Computed values

r²SCAN+rVV10 predicts that SnCdO2 (P4mm) has a volume of 17.2 Å³ per atom. DFT (LDA) predicts that TaLi7O6 (R3) ([0001] axis strained uniaxially by +4.5%) has a calculated band gap of 4.50 eV. Experiment gives unstrained Zr0.5Ti0.5O2 (alloy, Pbcn) a band gap of 3.65 eV (diffuse reflectance at room temperature). DFT-PBEsol predicts that ordered Zr0.5Ti0.5O2 (Pmn21) ((001)-plane biaxial strain: -2%) has a calculated smallest direct gap of 3.849 eV. DFT-PBE gives C3Si5 (R3m) an energy of formation of 0.16 eV per atom. DFT (LDA) gives a free-standing 2D crystal of ReSSe an energy of formation of -0.36 eV per atom. DFT (r2SCAN) predicts that CdSnSSe (R3m) has a calculated band gap of 0.29 eV. As measured, GeO2 (P42/mnm) has a volume of 9.21 Å³/atom (diffraction). PET-OMat-S (machine-learned potential) gives tetragonal germanium dioxide a volume of 9.8 Å³ per atom. DFT (r2SCAN) predicts that ordered Hf0.25Zr0.75O2 (Amm2) ((010)-plane biaxial strain: +1%) has a hole mass (harmonic mean over directions) of 1.289 m_e, an energy relative to the unstrained cell of 1.736 meV/atom and a mean in-plane stress, positive in tension of 2.761 GPa. DFT-PBEsol gives TaTi (R-3m) a density of states within about 0.2 eV of the Fermi level of 1.512 states/eV per atom and a mean Fermi velocity of 4.165 10⁵ m/s. As measured, CdV2O6 (C2/m) has a volume of 12.01 Å³/atom (diffraction). DFT-PBEsol predicts that brannerite-type CdV2O6 (C2/m) has a volume of 11.8 Å³ per atom. PBE+D3(BJ) gives Ga6Al2Te3Se3S2 (Pm) (at 1.5 GPa) a hole mass (harmonic mean over directions) of 0.233 m_e. DFT-PBE predicts that Ti2ZrHfO8 (C222) (remark: doubtful) has a mean electron mass of 0.75 electron masses. PBE+D3(BJ) predicts that GaSBr (Pmmn) has a volume of 22.9 Å³ per atom. DFT-PBE predicts that ordered Al0.75In0.25P (P-43m) has a hole mass (harmonic mean over directions) of 0.349 m_e. HSE06@PBE gives SiMoN2F4 (Amm2) a calculated band gap of 3.79 eV. hybrid DFT (HSE06) predicts that Mg2RbAsSe (I-4m2) has a calculated band gap of 1.33 eV.